Computed values

Formula	Space group	Case	Functional	Result	experimental value
Bi8B27O36F9	P1	-	r2SCAN+rVV10	volume 13.2 Å³ per atom	-
Cd3SeI4	P1	-	HSE06	calculated least direct gap 2.99 eV; density 4.73 g/cm³; energy above competing phases 34 meV/atom	-
orthorhombic BrIrTe	Pmn21, #31	-	r2SCAN+rVV10	density 8.90 g/cm³; cohesive energy 4.01 eV/atom; states at Fermi level 0.012 per eV per atom	-
LuFeNi	Imma	-	r2SCAN	net moment 0.83 μB per atom	-
hexagonal As3CuK3Zn2	P-62m, #189	-	r2SCAN+rVV10	energy of formation -0.48 eV per atom	-
tetragonal Na3PS4	-	-	r2SCAN	volume 21.3 Å³ per atom	volume 21.44 Å³/atom (300 K, diffraction)
orthorhombic Br2Cl2Ru	Cmmm, #65	-	r2SCAN+rVV10	largest atomic moment 1.20 μB; magnetisation 0.00 T; lead of parallel spins over the best other order -12 meV per magnetic atom	-
tetragonal Al3BLa	I4mm, #107	-	PBE	net moment 0.00 μB per atom	-
tetragonal Cs2O	P42/mnm, #136	-	r2SCAN+rVV10	density 4.63 g/cm³; cohesive energy 2.57 eV/atom	Cs2O (R-3m): density 4.65 g/cm³, cohesive energy 723 kJ/mol (atomization energy of the solid, per formula unit)
BaTiS2	P21/m	-	r2SCAN	volume 24.0 Å³ per atom	-
orthorhombic BCu3S3	Cmc21, #36	-	r2SCANh	net moment 0.00 μB per atom	-
La2CdBi4	I-4m2	no spin	r2SCAN	density 8.86 g/cm³; cohesive energy 3.33 eV/atom; states at Fermi level 0.40 per eV per atom	-
triclinic CuF6MnRb	P-1, #2	-	r2SCAN	density 3.86 g/cm³; energy above competing phases 12 meV/atom; cohesive energy 4.06 eV/atom	-
orthorhombic Cl7CsNb2	Fdd2, #43	-	HSE06	largest atomic moment 0.82 μB; magnetisation 0.00 T	-
orthorhombic H2MgO5P2	Fdd2, #43	-	PBE	density 1.19 g/cm³; energy above competing phases 32 meV/atom; cohesive energy 4.68 eV/atom	-
orthorhombic IrNi2Si	Imma, #74	-	r2SCAN	volume 11.7 Å³ per atom	-